{"formula": "orthorhombic TaWCN", "sg": "Pmm2, #25", "xc": "DFT-r2SCAN", "volume per atom [A^3/atom]": 10.6}
{"formula": "RuCo5", "sg": "Cmmm", "xc": "PBEsol+SOC", "calculated energy band gap [eV]": 0.00}
{"formula": "orthorhombic Sc₃AlN", "sg": "Cmmm, #65", "xc": "TM", "calculated energy band gap [eV]": 0.00}
{"formula": "orthorhombic Mn₅As", "sg": "Cmmm, #65", "xc": "LDA+SOC", "net magnetization [μB/atom]": 0.48}
{"formula": "rhombohedral Ti₃S", "sg": "R-3c, #167", "xc": "SevenNet-0 (machine-learned potential)", "remark": "doubtful: it relaxed to a cell whose proportions differ from the given one's by over 8%; without LO-TO splitting", "top zone-centre optical mode [cm^-1]": 387}
{"formula": "monoclinic P₂SSe₂", "sg": "C2/m, #12", "xc": "rVV10", "cell parameter a [Å]": 13.55, "b [Å]": 3.595, "c-axis lattice parameter [Å]": 9.402, "density [g/cm3]": 3.669, "mean distance to the closest neighbouring atom [Å]": 2.298, "lattice angle β of the conventional cell [deg]": 95.39}
{"formula": "GaAl3", "sg": "Cmmm", "xc": "DFT (LDA)", "remark": "doubtful", "mean carrier speed at the Fermi energy [10⁵ m/s]": 11.94}
{"formula": "hexagonal WSi₂", "lab value": "WSi2 (I4/mmm): volume = 13.48 Å³/atom (diffraction)", "xc": "MS0", "volume per atom [A^3/atom]": 13.3}
{"formula": "monoclinic NaLiSrBr₄", "sg": "Cm, #8", "case": "under an applied pressure of 2 GPa", "xc": "DFT-HSE06", "calculated minimum vertical band gap [eV]": 5.558}
{"formula": "tetragonal ordered CdSn₀.₅Si₀.₅P₂", "sg": "I-4, #82", "case": "-1.2% biaxial strain parallel to (110)", "xc": "HISS+SOC", "calculated energy band gap [eV]": 2.34}
{"formula": "ZrSnS4", "sg": "P3m1", "case": "1 + 1 superlattice", "xc": "r2SCAN+D3(BJ)", "lattice thermal conductivity at room temperature, averaged over x, y and z [W m⁻¹ K⁻¹]": 11.07, "phonon thermal conductivity κph in the plane normal to c at room temperature [W m⁻¹ K⁻¹]": 15.66, "lattice thermal conductivity κL along c at room temperature [W m⁻¹ K⁻¹]": 1.892, "direction-averaged lattice contribution to the thermal conductivity at room temperature with every element isotopically pure [W m⁻¹ K⁻¹]": 11.30}
{"formula": "Cs3Rb3Cl2Br4", "sg": "C2", "xc": "DFT-PBEsol", "Voigt–Reuss–Hill shear modulus [GPa]": 6.55, "Young's modulus E in the Hill approximation [GPa]": 16.94, "maximum zone-centre vibrational frequency of the computational cell [cm^-1]": 115.1, "mixing energy relative to Cs₃ClBr₂ and Rb₃ClBr₂ in the Immm structure [meV atom⁻¹]": 3.735, "Hill-averaged Poisson ratio": 0.292, "longitudinal wave velocity of the polycrystalline aggregate [km s⁻¹]": 2.529}